Simulation summary

DFT-PBEsol predicts that PTeTi (Immm) has a compression modulus of 106 GPa.
DFT-PBEsol predicts that intermetallic Sc4HfTiCo6 (I4/mmm) has a D(E) averaged from about 0.4 eV below to about 0.4 eV above EF of 0.647 states/eV per atom, a spin polarization ratio near the Fermi energy of 15.66 % and a highest spin moment of any atom of 0.566 Bohr magnetons.
hybrid DFT (HSE06) predicts that Ba5Se4Te (Immm) (remark: doubtful) has a me* of 0.41 m_0.
DFT (r2SCAN) predicts that intermetallic TaMoAu2 (Pmmm) has a V/N of 17 A^3/atom.
DFT (r2SCAN) gives Zr2CN (Pmmn) (on the lattice of Nb2CN) a computed E_gap of 0.0 eV.
hybrid DFT (HSE06) gives intermetallic CrRu2Zn (Fm-3m) (pressure: 10 GPa) a V/N of 12 A^3/atom.
DFT (r2SCAN) gives Al2As2InN (Immm) (remark: doubtful: it relaxed to a cell whose proportions differ from the given one's by over 8%) an enthalpy of formation of -0.1 eV atom⁻¹.
DFT (r2SCAN) gives intermetallic Ca3ZnAl3Cd2 (P-62m) an electron-phonon resistivity at 300 K of 21 μΩ-cm.
DFT (r2SCAN) predicts that HgBiSb (mercury bismuth antimonide) (P3m1) has a D(E) averaged from about 0.4 eV below to about 0.4 eV above EF of 0.283 states/eV per atom, a highest Gamma-point phonon wavenumber of the calculated cell of 132.3 cm-1 and a ΔE_mix vs. P-3m1 HgSb2 and P-3m1 HgBi2 of -0.990 meV atom⁻¹.
DFT-PBEsol gives Y3C (yttrium carbide) (Immm) (remark: without LO-TO splitting) a maximum zone-center phonon frequency (no LO-TO splitting) of 389 cm-1.
DFT-PBEsol predicts that intermetallic Ta3Mo (Cmcm) has a total EPC strength λ of 0.640 and a mean free path le of conduction electrons at room temperature of 4.875 nm.
DFT-PBEsol gives CGe3Si2 (Imm2) (under biaxial strain of +1% in the (001) plane, other dimensions fixed) (remark: without LO-TO splitting) a maximum zone-center phonon frequency (no LO-TO splitting) of 631 cm-1.
r2SCAN+D3(BJ)-ATM gives ClF3H2Na2 (Pm) a static dielectric constant of 5.
DFT-PBEsol gives PtRhB2 (platinum rhodium boride) (I-4m2) (pressure: 3 GPa) a V/N of 13 A^3/atom.
DFT (r2SCAN) gives Cu2MgS2Se2Si (Fmm2) a unit cell dimension a of 7.812 Å, a cell length b of 7.832 Å, a unit-cell edge length c of 10.55 Å, a ρ of 4.133 g/cm3, a mean nearest-neighbor separation of 2.263 Å and a minimum distance from S to its nearest neighbors of 2.160 Å.
optB88-vdW gives Ta2WPtSe8 (tantalum tungsten platinum selenide) (P3m1) an enthalpy of formation of -0.5 eV atom⁻¹.
DD-PBE0 gives LuY2N3 (lutetium yttrium nitride) (Imm2) a computed E_gap of 3.1 eV.
DFT-PBEsol predicts that TlCu4S3 (thallium copper sulfide) (P4/mmm) (remark: without LO-TO splitting) has a maximum zone-center phonon frequency (no LO-TO splitting) of 293 cm-1.
DFT (r2SCAN) predicts that CaZn3O4 (P-4m2) has a me* of 0.27 m_0.
hybrid DFT (HSE06) predicts that Sr3V2O8 (strontium vanadium oxide) (R-3m) has a highest Gamma-point phonon wavenumber of the calculated cell of 926.1 cm-1.
hybrid DFT (HSE06) gives CGeSi2 (I-42d) a computed smallest valence-to-conduction band gap at the same k-point of 1.170 eV.
DFT (LDA) predicts that HfSnS4 (hafnium tin sulfide) (I-4) (remark: doubtful: it relaxed to a cell whose proportions differ from the given one's by over 8%) has a V/N of 25 A^3/atom.
DFT (LDA) gives intermetallic ScFe2In (Fm-3m) (remark: doubtful) a compression modulus of 157 GPa.
PET-MAD-S 1.6 (machine-learned potential) gives Mg3N2 (magnesium nitride) (P63/mmc) a V/N of 12 A^3/atom.
r2SCAN+D4 gives O4SeSr (I41/a) (under biaxial strain of -2.25% in the (001) plane) a V/N of 13 A^3/atom. When unstrained O4SeSr (P21/c) is measured, the volume is 14.52 Å³/atom (diffraction).
r2SCAN+rVV10 predicts that intermetallic Y4RuAg3 (P4/mmm) has a V/N of 22 A^3/atom.
PET-MAD-S 1.6+D3(BJ) (machine-learned potential) predicts that Cd3Hg2S2Te3 (Imm2) (remark: without LO-TO splitting) has a maximum zone-center phonon frequency (no LO-TO splitting) of 257 cm-1.
DFT-PBEsol gives Nb5Mo3 (P4/mmm) a c33 of 367.9 GPa, a c44 of 56.52 GPa, an isotropic Poisson ratio (VRH) of 0.345, a polycrystalline longitudinal sound velocity of 5.818 km/s, a vt (polycrystal) of 2.829 km/s and a ΘD (elastic) of 371.0 K.
hybrid DFT (HSE06) gives intermetallic PtPd2Cu (P4/mmm) (remark: without LO-TO splitting) a maximum zone-center phonon frequency (no LO-TO splitting) of 226 cm-1.
BEEF-vdW gives MgS2Se2Zn3 (R3m) a V/N of 23 A^3/atom.
mBEEF gives Rb2PdCdHgCl8 (Cm) an enthalpy of formation of -1.4 eV atom⁻¹.
DFT (r2SCAN) gives GeH3Na (P21/m) a highest Gamma-point phonon wavenumber of the calculated cell of 1824 cm-1.